DFT-PBEsol run on TiPdP (space group Pnma), (0 0 1) slab, 14.6 Å film finished: work function = 3.95 eV
HISS run on AlBiS₂ (space group C2/m), substitutional lead on the aluminum site, 1 in 8 (remark: doubtful) finished: density of states within about 0.4 eV of the Fermi level = 0.119 states/eV per atom
DFT-r2SCAN run on In₅Ge, slab cut parallel to the (010) plane, about 8 Å thick, with Sn for the outermost In (remark: doubtful) finished: work function = 3.74 eV
DFT-HSE06 run on Zr₅TiN₆ (space group P3̄m1), neutral titanium antisite on the zirconium site (site 1 of 3), 36-atom cell finished: density of states within about 0.4 eV of the Fermi level = 0.297 states/eV per atom
vdW-DF2 run on L21 Co₂FeAl finished: density of states within about 0.4 eV of the Fermi level = 0.573 states/eV per atom, spin polarisation near the Fermi level = -27.90 %, largest spin moment on one atom = 2.639 μB; vs lab value: CoFe0.5Al0.5 (Pm-3m): ordered moment = 2.68 μB (film, 10 nm, for Fe, 300 K, XMCD sum rules)
DFT-r2SCAN run on BaPdSiGe₂ (space group I4mm), substitutional indium on the germanium site, 1 in 10 finished: substitution energy = 0.16 eV
vdW-DF2 run on PbO2, (110) film, about 9 Å thick finished: electron affinity = 7.00 eV
B3PW91 run on ScGa₂CrO₆ (space group R3) finished: net magnetic moment = 0.30 μB/atom
DFT-HSE06 run on HgPo (space group P3₁21), substitutional cadmium on the mercury site, 8.33% Cd finished: lattice constant a = 4.769 Å, lattice constant c = 10.50 Å, mean distance from the doped site to its 4 nearest neighbours = 2.977 Å, change in volume per atom = -0.067 %
DFT-r2SCAN run on Co₂NiCu₂ (space group I4mm), (1 1 0) slab, 6.9 Å film finished: work function = 4.54 eV
DFT (LDA) run on C40 TiSi₂ (remark: doubtful: it includes the strain energy of another functional's geometry) finished: formation energy = -0.64 eV/atom; vs lab value: TiSi2 (Fddd): formation enthalpy = -0.59 eV per atom (give or take 0.029, by high-temperature calorimetry)
DFT-r2SCAN run on Sc₄CdZnO₈ (space group F4̄3m), neutral cadmium antisite on the scandium site, 28-atom cell finished: mean outward shift of the defect site's first shell of neighbours = 0.120 Å, largest shift of a host atom = 0.134 Å
MACE-MPA-0 (machine-learned potential) run on InGa₅P₃As₃ (space group P3m1), substitutional erbium on the indium site, 1 in 4 finished: substitution energy = -0.95 eV
optB88-vdW run on BaZnIn (space group C2/m) finished: density of states within about 0.4 eV of the Fermi level = 0.689 states/eV per atom
PET-OMat-S (machine-learned potential) run on Co3GaAl3 (space group R-3m), neutral Ga-on-Co antisite, 28-atom cell, from the pure elements finished: formation energy = 2.16 eV
DFT-HSE06 run on CaY₆Se₈ (space group Fm3̄m) (remark: doubtful) finished: density of states within about 0.4 eV of the Fermi level = 0.367 states/eV per atom
DFT-PBEsol run on Ti₂Pt₂InBi (space group Fdd2), substitutional silver on the platinum site, 1 in 8 finished: computed widest gap near the Fermi level = 0.620 eV, computed gap between filled and empty levels = 0.000 eV
DFT-PBEsol run on InAu₂Sb (space group P4/mmm), (1 1 0) slab, 11.2 Å film finished: computed band gap = 0.00 eV
DFT-PBEsol run on CuB₂SnO₆ (space group P1̄), substitutional sulfur on the oxygen site (site 1 of 3), 1 in 18 finished: computed widest gap near the Fermi level = 1.267 eV, computed gap between filled and empty levels = 0.049 eV
optPBE-vdW run on Ca₂Mg₂₅Sc₁₈Ru₉ (space group Cm), close pair finished: density of states within about 0.4 eV of the Fermi level = 0.500 states/eV per atom
DFT-PBEsol run on Rb₂LiFeF₆ (space group Fm3̄m) finished: largest spin moment on one atom = 4.132 μB
DFT-HSE06 run on TiNi₂ (space group P6₃/mmc), (101̄0) slab, 8.1 Å film finished: computed band gap = 0.00 eV
r²SCAN+D3(BJ) run on Ti₄Si₂CN (space group P3̄m1), substitutional germanium on the silicon site, 1 in 8 finished: density of states within about 0.4 eV of the Fermi level = 0.390 states/eV per atom
DFT-PBEsol run on CdGa2SiAs4 (space group I-42m) finished: formation energy = -0.20 eV/atom
DFT-HSE06 run on Ta₈Au (space group I4/mmm), (0 0 1) slab, 3.4 Å film (remark: doubtful: it includes the strain energy of another functional's geometry) finished: surface energy = 2.86 J/m2
B1WC run on CaAlAsO (space group P63mc), neutral O vacancy, 32-atom cell finished: computed widest gap near the Fermi level = 2.417 eV, computed gap between filled and empty levels = 2.417 eV
HISS run on BaMnAs₂O₈ (space group C2/m), (1 0 0) slab, 8.1 Å film (remark: not the ground state) finished: ionization energy = 8.09 eV
sX-LDA run on ScTaS4 (space group P2/m), sheet, 1 layer (remark: doubtful: this k-mesh is coarse for a metal) finished: ionization energy = 6.65 eV
DFT-r2SCAN run on Cs₂WO₂F₄ (space group C2/m), (0 1 0) slab, 6.1 Å film finished: ionization energy = 5.65 eV
DFT-PBEsol run on L12 NbRu₃, substitutional scandium on the ruthenium site, 1 in 24 (remark: doubtful) finished: substitution energy = 0.29 eV
BEEF-vdW run on LaNi4Zn2 (space group I4/mmm), neutral La-on-Zn antisite, 28-atom cell, from the pure elements (remark: doubtful: it includes the strain energy of another functional's geometry) finished: formation energy = 2.17 eV
MS-PBEl run on MnRhCl₆ (space group C2), isolated sheet, 1 layer (remark: doubtful: it includes the strain energy of another functional's geometry) finished: formation energy = -0.83 eV/atom